MnCoGeSi11 [P21]; DFT (PBE); volume: 15.1 Å³ per atom
ZnCd5Te6 [P31m], +2% biaxial strain in the (0001) plane; Stillinger-Weber (force field); volume: 33.8 Å³ per atom
monoclinic TaNb2VO10 [Pm, no. 6], at 4 GPa; PBE+U; volume: 13.5 Å³ per atom
monoclinic Mo4S7Se [Pm, no. 6], under uniaxial strain of +0.75% in the [010] direction; PBE+D3(BJ); volume: 17.7 Å³ per atom
cubic LiPd2Sb [Fm-3m, no. 225]; r2SCAN meta-GGA; volume: 15.9 Å³ per atom
CsRbAu2 [Fm-3m]; rev-vdW-DF2; volume: 36.1 Å³ per atom
B1 silver(I) bromide; r2SCAN meta-GGA; volume: 24.2 Å³ per atom [experiment: volume 24.04 Å³/atom (diffraction)]
Cs2LiBiCl6 [Fm-3m], at 4 GPa; r2SCAN+rVV10+SOC; volume: 25.8 Å³ per atom
Sc2MnS4 [Fd-3m]; SevenNet-0 (machine-learned potential); volume: 21.4 Å³ per atom [experiment: volume 21.30 Å³/atom (diffraction)]
MgZnO2 [P3m1], +2% biaxial strain in the (0001) plane; DFT (PBEsol); volume: 12.0 Å³ per atom
KAlTe2 [I4/mcm], +1% biaxial strain in the (001) plane; DFT (PBEsol); volume: 31.7 Å³ per atom
orthorhombic ZrW2TiSi4 [Pmm2, no. 25]; SevenNet-0 (machine-learned potential); volume: 15.8 Å³ per atom
trigonal Ge5Si3 [P3m1, no. 156], under uniaxial strain of -3.6% in the [0001] direction; PET-OMat-S (machine-learned potential); volume: 21.8 Å³ per atom
trigonal WHfSe4 [P3m1, no. 156]; rVV10; volume: 23.7 Å³ per atom
trigonal InAlP2 [P3m1, no. 156], biaxially strained by +0.5% in the (0001) plane; DFT (PBE); volume: 23.7 Å³ per atom
L12 YPd3 [Pm-3m, no. 221]; PET-OMat-S (machine-learned potential); volume: 17.6 Å³ per atom [experiment: volume 16.89 Å³/atom (diffraction)]
2H-tungsten diselenide, biaxially strained by -2.4% in the (0001) plane; GFN1-xTB (tight binding); volume: 18.1 Å³ per atom [experiment: unstrained WSe2 (P63/mmc): volume 20.26 Å³/atom (diffraction)]
monoclinic yttrium(III) oxide (Y2O3) [P21/m, no. 11]; MACE-MPA-0 (machine-learned potential); volume: 14.1 Å³ per atom [experiment: Y2O3 (Ia-3): volume 14.87 Å³/atom (diffraction)]
Ti2RuIrO8 [Cmm2], -3% uniaxial strain along [010]; DFT (PBE); volume: 10.6 Å³ per atom
monoclinic Nb3WC2 [Cm, no. 8], under uniaxial strain of -1% in the [001] direction; DFT (PBEsol); volume: 13.3 Å³ per atom
BaSrHfGeO6 [F-43m]; MACE-MPA-0 (machine-learned potential); volume: 13.1 Å³ per atom
tetragonal LuTaSe4 [P-4m2, no. 115]; revPBE; volume: 24.7 Å³ per atom
cubic Ti3InN4 [Pm-3m, no. 221]; PBE+rVV10L; volume: 10.5 Å³ per atom
orthorhombic Nb4C3N [Pmm2, no. 25]; r2SCAN meta-GGA; volume: 11.4 Å³ per atom
TiTaW2 [Cmm2]; DFT (PBE); volume: 16.8 Å³ per atom
tetragonal Ru2ZrN3 [I4/mmm, no. 139]; DFT (PBEsol); volume: 10.3 Å³ per atom
monoclinic HfZr2MoC2N2 [Cm, no. 8], biaxially strained by +1.5% in the (001) plane; DFT (PBEsol); volume: 12.3 Å³ per atom
trigonal K3Cl2Br [P-3m1, no. 164], biaxially strained by +2% in the (0001) plane; CHGNet 0.3.0 (machine-learned potential); volume: 29.5 Å³ per atom
tetragonal diiron phosphide (Fe2P) [P4/nmm, no. 129]; DFT (PBE); volume: 11.3 Å³ per atom [experiment: Fe2P (P-62m): volume 10.77 Å³/atom (diffraction)]
alpha-quartz silicon dioxide [P3221, no. 154]; DFT (PBE); volume: 13.4 Å³ per atom [experiment: volume 12.55 Å³/atom (diffraction)]
rhombohedral SnSi6Ge7 [R3m, no. 160], under uniaxial strain of +1% in the [0001] direction; PET-MAD-S 1.6 (machine-learned potential); volume: 22.5 Å³ per atom
cubic Fe3AlH [Pm-3m, no. 221], under uniaxial strain of -1.6% in the [110] direction; DFT (PBEsol); volume: 9.6 Å³ per atom